First-principles data

| crystal | symmetry | case | theory | remark | result | expt. |
|---|---|---|---|---|---|---|
| NbNBr | Pmn21 | +1% uniaxial strain along [100] | DFT (r2SCAN) | - | electronic density of states near the Fermi level (within about 0.2 eV) 0.426 states/eV per atom | - |
| LiCuH2 | R-3m | started as R-3m | DFT-PBE | - | ΔE (vs. P4/mmm phase) -14.54 meV atom⁻¹ | - |
| TiWO5 | Pmm2 | - | PET-OMAD-S (machine-learned potential) | without LO-TO splitting | highest Γ-point phonon frequency 953 cm^-1 | - |
| Cu2InGaSe4 | I-4 | - | DFT-PBEsol | - | mean atomic volume 22.9 Å3/atom | - |
| PtNi3Ge2Si2 | Pm | under an applied pressure of 6 GPa | DFT-PBE | - | maximum distance from Pt to its first-shell neighbors 2.863 Å; (V − V0)/V0 -3.632 % | - |
| cubic LaCuO3 | - | initial space group P4/mmm | r²SCAN+D4 | - | electronic density of states near the Fermi level (within about 0.2 eV) 0.220 states/eV per atom | - |
| Cu3Al5 | Pmm2 | -0.75% uniaxial strain along [001] | PET-OMat-S (machine-learned potential) | - | mean atomic volume 14.3 Å3/atom | - |
| YGaN2 | P3m1 | with the lattice vectors of InGaN2 | hybrid DFT (HSE06) | - | theoretical band gap Eg 2.28 eV | - |
| wurtzite CdSe | - | ε = +3% along [0001], all other strain components zero | HSE06@PBE | - | theoretical band gap Eg 1.30 eV | unstrained CdSe (hexagonal, P63mc): band gap 1.74 eV |
| Ag6Cu6Sn3Sb | Pmm2 | - | DFT-PBEsol | - | ΔEf 0.04 eV atom⁻¹ | - |
| NbAg | R-3m | - | DFT (r2SCAN) | - | mean atomic volume 17.6 Å3/atom | - |
| BaPbOS | R3m | -1% [0001] uniaxial strain | MACE-MPA-0 (machine-learned potential) | - | strain energy per atom 0.344 meV atom⁻¹; uniaxial stress (tension positive) -0.443 GPa | - |
| CaTi2SnO6 | Fm-3m | - | MACE-MPA-0 (machine-learned potential) | - | G_Hill 95.16 GPa; polycrystalline Young's modulus (Hill) 244.2 GPa; elastic constant C11 324.7 GPa; elastic constant C12 119.4 GPa; elastic constant C44 90.49 GPa | - |
| rock-salt CaS | Fm-3m | - | DFT-PBE | without LO-TO splitting | highest Γ-point phonon frequency 215 cm^-1 | highest zone-centre phonon 229 cm⁻¹ (single crystal, infrared reflection) |
| Ba3HfSn2O9 | P4/mmm | - | DFT (r2SCAN) | - | theoretical band gap Eg 2.24 eV | - |
| Li4AgBr5 | I4/mmm | under an applied pressure of 2 GPa | DFT-PBE | - | mean atomic volume 20.9 Å3/atom | - |